First-principles data

When quartz-type GeO2 is calculated with rigid-ion Morse (force field), the mean atomic volume is 16.6 Å^3/atom. Experiment gives it a volume of 13.53 Å³/atom (diffraction).
When a neutral vacant selenium site (Va_Se) in MoTiS2Se2 [P-6m2] (24-atom supercell, elemental reference states) is calculated with DFT-r2SCAN (remark: doubtful: it includes the strain energy of another functional's geometry), the ΔEf is 3.00 eV.
When Y6TaNbO14 [C2/m] is calculated with DFT-PBE, the calculated bandgap is 3.03 eV.
When β-InSe is calculated with HSE03, the calculated widest gap in the density of states around EF is 1.002 eV and the calculated E_gap (HOMO-LUMO) is 1.002 eV. Measurements on it find a band gap of 1.34 eV (as the energy of the lowest free exciton, at 17 K, by optical absorption, on a single crystal).
We ran PET-OMAD-S (machine-learned potential) on AlB2-type YB2 [P6/mmm] and found that its polycrystalline shear modulus in the Voigt-Reuss-Hill approximation is 139.6 GPa, its E_Hill is 321.5 GPa, its C11 is 329.1 GPa, its C12 is 50.50 GPa, its C13 is 78.29 GPa and its C33 is 312.6 GPa.
When the (11-20) surface of Ba2Li2CS [P-6m2] (8.3 Å film) is calculated with DFT (LDA) (remark: doubtful: it includes the strain energy of another functional's geometry), the γ_surf is 0.56 J/m2.
We ran optB88-vdW on the zinc-blende HgTe(110) surface (7.1-Å-thick slab) and found that its E_vac − E_VBM is 5.14 eV. As measured, HgTe (F-43m) has an ionisation energy of 5.5 eV (photoelectric threshold).
When a neutral Rh vacancy in RhAl2 [P4/mmm] (24-atom cell) is calculated with DFT-r2SCAN, the mean outward NN displacement Δr around the defect is -0.027 Å and the maximum change in position of a host atom is 0.085 Å.